First-principles data

tetragonal Ba2Cu2ZnO2Se2 (I4/mmm)
functional: HSE06
average volume per atom: 19 A^3/atom

trigonal ordered In0.5Al0.5N (P3m1), (11-20)-plane biaxial strain: -0.5%
functional: r2SCAN
average volume per atom: 13 A^3/atom

moncheite (platinum ditelluride), (0001)-plane biaxial strain: -2.4%
functional: PBEsol
remark: doubtful: it relaxed to a cell whose proportions differ from the given one's by over 8%
average volume per atom: 24 A^3/atom
experiment: unstrained PtTe2 (P-3m1): volume = 24.43 Å³/atom (diffraction)

tetragonal TaGa2Al3 (P-4m2)
functional: LDA
average volume per atom: 16 A^3/atom

orthorhombic ordered ZnS0.25Se0.5Te0.25 (Amm2)
functional: PET-OMAD-S (machine-learned potential)
average volume per atom: 23 A^3/atom

hexagonal ZrTi5O6 (P-62m)
functional: PBEsol
average volume per atom: 10 A^3/atom

trigonal BaMg2N2 (P-3m1)
functional: PBEsol
average volume per atom: 16 A^3/atom

orthorhombic Y2Pd2Ge (Immm)
functional: PBEsol
average volume per atom: 20 A^3/atom

hexagonal magnesium boron nitride, (0001)-plane biaxial strain: -1%
functional: PET-OMat-S (machine-learned potential)
average volume per atom: 12 A^3/atom
experiment: unstrained Mg3BN3 (P63/mmc): volume = 12.46 Å³/atom (diffraction)

tetragonal Cs2SrF4 (I4/mmm), (001)-plane biaxial strain: +0.5%
functional: PET-OMAD-S+D3(BJ) (machine-learned potential)
average volume per atom: 23 A^3/atom

hexagonal LaCu2Si3 (P6/mmm)
functional: optB86b-vdW
average volume per atom: 16 A^3/atom

rhombohedral BaIr2Cu (R3m)
functional: PBEsol
average volume per atom: 22 A^3/atom